MgCdTe2 (#122); GGA-PBEsol; volume per atom: 34 Å³ per atom
Pb3SnS4 (R-3m); GGA-PBEsol; volume per atom: 25 Å³ per atom
Sc3Pd2Al3Ga (#174); HSE06; volume per atom: 18 Å³ per atom
Ru3Ge (#194); PET-OMAD-S (machine-learned potential); volume per atom: 13 Å³ per atom
LiCrBr4 (#10); rVV10; volume per atom: 25 Å³ per atom
Rh2AsSb (#14); PET-OMat-S (machine-learned potential); volume per atom: 17 Å³ per atom
RbCl2 (I4/mmm); HSE06; volume per atom: 39 Å³ per atom
Ta2TiNb3Mo10 (#38); GGA-PBEsol; volume per atom: 16 Å³ per atom
hcp elemental ruthenium (#194); GGA-PBEsol; volume per atom: 13 Å³ per atom; vs experimental value: volume = 13.57 Å³/atom (diffraction)
Al2Ga2PSb3 (Amm2); r²SCAN; volume per atom: 27 Å³ per atom
HfTa2Nb2 (#166); r²SCAN; volume per atom: 19 Å³ per atom
Ag2HgSnS2Se2 (#1); PET-MAD-S 1.6 (machine-learned potential); volume per atom: 26 Å³ per atom